{"compound": "monoclinic Ru-Ag-Co compound Ru₃Ag₂Co₂", "space_group": "No. 12", "method": "MACE-MPA-0 (machine-learned potential)", "V/N [Å3/atom]": 14}
{"compound": "cubic strontium tantalum oxide Sr₆TaO₈", "space_group": "No. 225", "system": "biaxial ε_∥ = -1%, (001) plane", "method": "PBEsol", "V/N [Å3/atom]": 17}
{"compound": "tetragonal Fe-Co-Ni compound Fe₄CoNi₁₅", "space_group": "No. 123", "system": "under uniaxial strain of -2% in the [110] direction", "method": "MEAM (force field)", "V/N [Å3/atom]": 11}
{"compound": "NaC2N3", "space_group": "Pnma", "method": "PBEsol", "V/N [Å3/atom]": 14, "lab value": "NaC2N3 (P21/c): volume = 12.49 Å³/atom (295 K, diffraction)"}
{"compound": "cubic C₄H₆AuF₆N₂P", "space_group": "No. 205", "system": "under uniaxial strain of +2% in the [110] direction", "method": "r2SCAN+D3(BJ)", "V/N [Å3/atom]": 11, "lab value": "unstrained C4H6AuF6N2P (Pa-3): volume = 11.80 Å³/atom (90 K, diffraction)"}
{"compound": "BaMg5Ga2", "space_group": "Immm", "method": "SevenNet-0 (machine-learned potential)", "V/N [Å3/atom]": 26}
{"compound": "trigonal niobium chromium aluminum carbide NbCr₃Al₂C₂", "space_group": "No. 156", "method": "PET-MAD-S 1.6 (machine-learned potential)", "V/N [Å3/atom]": 12}
{"compound": "cubic ordered Cs₀.₇₅Rb₀.₂₅I", "space_group": "No. 229", "method": "PBEsol", "V/N [Å3/atom]": 45}